DFT (PBE) gives TaNbAsP (Imm2) ([100] axis strained uniaxially by +1%) a calculated band gap of 0.00 eV.

DFT (PBEsol) predicts that elpasolite cesium lithium yttrium chloride (Fm-3m) (biaxial ε∥ = -0.5%, (110) plane) has a calculated band gap of 4.81 eV. In the lab, unstrained Cs2LiYCl6 (Fm-3m) shows a band gap of 7.5 eV (estimate from optical spectroscopy).

rev-vdW-DF2 gives AlBNSb (Cm) a calculated band gap of 0.00 eV.

DFT (PBE) gives AlSb (F-43m) (on the lattice of GaSb) a calculated band gap of 1.26 eV. Measurements on unstrained AlSb (F-43m) find a band gap of 1.63 eV (300 K).

DFT (PBEsol) predicts that lithium bismuthate (LiBiO3) (R-3) has a calculated band gap of 1.23 eV. As measured, LiBiO3 (Pccn) has a band gap of 1.63 eV.

r2SCAN meta-GGA predicts that Pb5Cl2Br8 (P4/n) (at the lattice parameters of Ba5Cl2Br8) has a calculated band gap of 3.07 eV.

DFT (PBEsol) predicts that CuInSSe (R3m) has a calculated band gap of 0.00 eV. Measurements on CuInSSe (alloy, I-42d) find a band gap of 1.2 eV.

HSE06@PBE gives a two-dimensional (2D) nanosheet of Pt4Tl2Bi3Br3 a calculated band gap of 1.93 eV.

GFN1-xTB (tight binding) gives GeCSi6 (Pm) (biaxial ε∥ = -3%, (001) plane) a calculated band gap of 0.00 eV.

GW (G0W0@PBE) predicts that MgZn2O3 (P3m1) has a calculated band gap of 2.94 eV. When MgZn2O3 (alloy, P63mc) is measured, the band gap is 3.99 eV (film, optical transmission).

AM05 gives TlGaSeTe (Fmmm) a calculated band gap of 0.43 eV.

LDA (VWN) gives nickel monosilicide (NiSi) (Pmmn) (under uniaxial strain of -2.25% in the [100] direction, other dimensions fixed) a calculated band gap of 0.00 eV. When unstrained NiSi (Pnma) is measured, the band gap is 0 eV (a metal, no gap).

revPBE+D3(BJ) predicts that Al2SeS (P-6m2) (biaxial ε∥ = +0.75%, (0001) plane) has a calculated band gap of 1.04 eV.

PBE0 gives Si3Ge2Sn (Imm2) a calculated band gap of 1.61 eV.

HSEsol predicts that Cu2O (Pn-3m) has a calculated band gap of 2.08 eV. Experimentally, it has a band gap of 2.0 eV (bulk).

GW (G0W0@PBE) predicts that HfSnSi2O8 (Immm) has a calculated band gap of 4.52 eV.